DFT results

Crystal & Symmetry & Case & measured & Method & Remark & Result \\
\hline
KHSO3 & P-1 & on the lattice of KHSeO3 & - & PBEsol & - & calculated smallest direct gap 4.906 eV \\
lead zinc selenide PbZn$_{3}$Se$_{4}$ & R3m & - & - & PBEsol & - & calculated smallest direct gap 1.199 eV \\
O$_4$PbPt & P2/m & - & - & HSE06 & doubtful & calculated smallest direct gap 1.707 eV \\
C12H4F4Cl2O2 & P-1 & - & - & HSE06+D3(BJ) & - & calculated smallest direct gap 2.498 eV; hole mass (harmonic mean over directions) 2.177 m_e \\
FeSeO & P2$_{1}$/c & +2.4% biaxial strain in the (100) plane & - & PBEsol & - & calculated smallest direct gap 0.438 eV \\
Al2B4As3PSb2 & Cm & +3% uniaxial strain along [010], other dimensions held & - & r2SCANh+SOC & - & calculated smallest direct gap 0.936 eV \\
AuCl3 & P21/c & -1.5% uniaxial strain along [100] & - & GAM & - & calculated smallest direct gap 1.428 eV \\
Al$_{3}$P$_{2}$As & P3m1 & at 1 GPa & - & B3PW91 & - & calculated smallest direct gap 3.715 eV \\
aluminum selenide Al$_{2}$Se$_{3}$ & I4$_{1}$md & - & Al2Se3 (defect wurtzite, P63mc): band gap = 3.1 eV (300 K) & GW (G0W0@r2SCAN) & - & calculated smallest direct gap 4.163 eV \\
SnBr2 & Pnma & - & band gap = 3.4 eV (powder, 300 K, diffuse reflectance) & evGW0@PBEsol & - & calculated smallest direct gap 3.587 eV \\
yttrium gallium garnet (Y$_{3}$Ga$_{5}$O$_{12}$) & - & - & optical gap = 5.93 eV (8 K, host exciton peak) & r2SCANh & - & calculated smallest direct gap 5.220 eV \\
La$_{2}$GeBr$_{2}$ & P$\bar{3}$m1 & on the lattice of La2SiBr2 & - & r2SCAN+D3(BJ) & - & calculated smallest direct gap 0.634 eV \\